Task: estimate the DFT (LDA) result for IrPdGeSi in Pm (+2.4% biaxial strain in the (100) plane).
Answer: cell parameter a 5.386 angstrom, length of lattice vector b 3.609 angstrom, cell parameter along the c axis 6.229 angstrom, density ρ 10.95 g cm⁻³, average nearest-neighbour interatomic distance 2.430 angstrom and shortest Pd–X distance (X in the first shell) 2.425 angstrom

Q: What does DFT (PBEsol) give for AuCuIn8 in C222 (-1.5% biaxial strain in the (001) plane)?
A: The cell parameter a is 6.099 angstrom, the length of lattice vector b is 11.75 angstrom, the cell parameter along the c axis is 6.378 angstrom, the density ρ is 8.565 g cm⁻³, the average nearest-neighbour interatomic distance is 2.718 angstrom and the shortest Cu–X distance (X in the first shell) is 2.692 angstrom.

As measured, Co (P63/mmc) has a = 2.507, c = 4.069 Å (X-ray diffraction) and a density of 8.89 g/cm³ (hexagonal, 293 K).
Task: estimate the DFT (PBE) result for hcp cobalt metal.
Answer: cell parameter a 2.488 angstrom, cell parameter along the c axis 4.024 angstrom, density ρ 9.072 g cm⁻³ and average nearest-neighbour interatomic distance 2.472 angstrom

Task: estimate the DFT (PBE) result for rhombohedral PbSi₄C₅ in R3m, #160 (+1.2% biaxial strain in the (0001) plane).
Answer: cell parameter a 3.252 angstrom, cell parameter along the c axis 39.90 angstrom, density ρ 5.176 g cm⁻³, average nearest-neighbour interatomic distance 1.919 angstrom, shortest Si–X distance (X in the first shell) 1.846 angstrom and maximum first-shell Si–neighbour separation r_max 1.974 angstrom